First-principles data

orthorhombic Pd₃Cu₃Sn₂ (Pmm2) was studied in DFT (LDA), where its calculated band gap E_g equals 0.0 eV.
orthorhombic Ti₃Mn₃InSb (Amm2) was studied in PET-OMat-S (machine-learned potential), where its mean atomic volume equals 17 Å³ per atom.
Within DFT (LDA), monoclinic Ga₃AlN₂P₂ (Cm) is found to have an electronic density of states near the Fermi level (within about 0.2 eV) of 0.084 states/eV per atom.
Within PBE+D3, Ag2Na2Cl3Br (Pmm2) (remark: doubtful: it includes the strain energy of another functional's geometry) is found to have a heat of formation of -1.2 eV atom⁻¹.
pyrochlore Bi2Sn2O7 (Fd-3m) (+2% uniaxial strain along [001]) was studied in PBE+D3, where its average electron effective mass equals 0.40 m_e.
cubic silver oxide (+1.5% uniaxial strain along [110]) was studied in DFT-PBE, where its mean atomic volume equals 19 Å³ per atom. When unstrained Ag2O (Pn-3m) is measured, the volume is 17.98 Å³/atom (diffraction).
monoclinic ordered Sn₀.₀₆₂₅Si₀.₄₃₇₅Ge₀.₅ (Pm) was studied in PET-OMat-S (machine-learned potential) (remark: without LO-TO splitting), where its maximum zone-center phonon frequency (no LO-TO splitting) equals 395 cm-1.
monoclinic Ru₂CoNiSi₈ (P2/m) was studied in DFT-PBE, where its electronic density of states near the Fermi level (within about 0.4 eV) equals 0.386 states/eV per atom.
Within rev-vdW-DF2, rhombohedral Ge₂O₃H₂ (R-3) (+2.25% shear strain between [11-20] and [1-100]) is found to have a harmonic mean of the directional hole effective masses of 2.688 m_e, an E_strained − E_unstrained of 0.177 meV/atom and a tangential stress of 0.172 GPa.
trigonal InAlAsSb (P3m1) (+1% uniaxial strain along [11-20]) was studied in DFT-PBEsol, where its mean atomic volume equals 29 Å³ per atom.
rhombohedral LiAg₇O₄ (R-3m) was studied in DFT-PBEsol, where its heat of formation equals -0.3 eV atom⁻¹.
Within DFT-PBEsol, tetragonal CsRbCa₂I₆ (P4/mmm) is found to have an average electron effective mass of 0.48 m_e.
Within DFT-PBEsol, monoclinic Au₃In₂ (C2/m) is found to have an electronic density of states near the Fermi level (within about 0.2 eV) of 0.320 states/eV per atom.
OII-hafnium oxide (at 1.5 GPa) was studied in DFT-PBE, where its calculated minimum direct energy gap equals 3.392 eV. When HfO2 (phase not stated) at ambient pressure is measured, the smallest direct gap is 5.9 eV.
15R-zinc sulfide (R3m) (-0.5% uniaxial strain along [1-100]) was studied in PBE+D3(BJ), where its mean atomic volume equals 20 Å³ per atom. As measured, unstrained ZnS (15-layer polytype, R3m) has a volume of 19.85 Å³/atom (diffraction).
Within DFT-PBEsol, LiTiWO5 (Amm2) (+1.5% uniaxial strain along [001]) is found to have an a of 10.08 Å, a cell length b of 3.761 Å, a lattice constant c of 9.854 Å, a D_calc of 5.666 g/cm^3, a mean nearest-neighbour (NN) spacing of 1.878 Å and a distance from oxygen to the closest atom in its first coordination shell of 1.807 Å.